First-principles data

We ran DFT-PBE on Co<sub>5</sub>Sr<sub>4</sub>As<sub>5</sub> (Cmcm) and found that its atomic volume is 20.3 Å3/atom.
When chalcopyrite ZnGeAs<sub>2</sub> (I-42d) (-1% axial strain in the [001] direction) is calculated with PBE+D3(BJ), the atomic volume is 22.5 Å3/atom. Measurements on unstrained ZnGeAs2 (I-42d) find a volume of 22.40 Å³/atom (diffraction).